DFT-PBE run on TbNi4Pb6 [I-42m, tetragonal] finished: volume per atom = 22.0 Å^3/atom
MACE-MPA-0 (machine-learned potential) run on TiRuO4 [P21/c], +2.25% shear strain between [001] and [010] finished: total energy per atom referenced to zero strain = 1.579 meV/atom, σ_shear = 2.243 GPa
DFT-PBEsol run on RuCuAl [F-43m, cubic] finished: lowest zone-centre optic mode frequency (negative when imaginary) = 221.6 cm⁻¹
DFT-r2SCAN run on Au2Ge [Fd-3m, cubic] (remark: doubtful: it includes the strain energy of another functional's geometry) finished: formation energy = 0.34 eV per atom
rev-vdW-DF2 run on TaSnPtS6 [P3m1], at 3 GPa finished: volumetric strain = -6.545 %
DFT-PBEsol run on HfCr2CN2 [P-3m1], at 2 GPa (remark: doubtful) finished: calculated band gap = 0.00 eV
DFT-PBEsol run on Cd4HgTe5 [R3m, rhombohedral], -1.6% (0001) biaxial strain finished: calculated band gap = 0.21 eV; vs measured: unstrained Cd4HgTe5 (alloy, F-43m): band gap 1.05 eV (300 K, optical transmission)
DFT-PBE run on AuCuV2Se4 [P-6m2, hexagonal] finished: formation energy = -0.37 eV per atom
GLLB-SC run on orthorhombic SiSe2, +3% (100) biaxial strain finished: harmonic average of the effective mass of holes over crystal directions = 1.374 mₑ
DFT-PBEsol run on AuLi2AsSe4 [P-42m, tetragonal] finished: volume per atom = 23.8 Å^3/atom
rSCAN run on BN [Fmm2] finished: calculated minimum direct band gap = 5.154 eV; vs measured: BN (hexagonal (layered), P63/mmc): smallest direct gap 6.42 eV (film, 300 K, photocurrent excitation spectroscopy)
MEAM (force field) run on Cr [Im-3m, cubic] finished: longitudinal acoustic velocity (polycrystalline average) = 7.033 km/s, polycrystalline transverse sound velocity = 4.149 km/s, Debye temperature from elastic constants = 598.5 K; vs measured: longitudinal speed of sound 6.845 km/s, transverse speed of sound 4005 m/s (293 K), Debye temperature 630 K (calorimetric, low-temperature limit)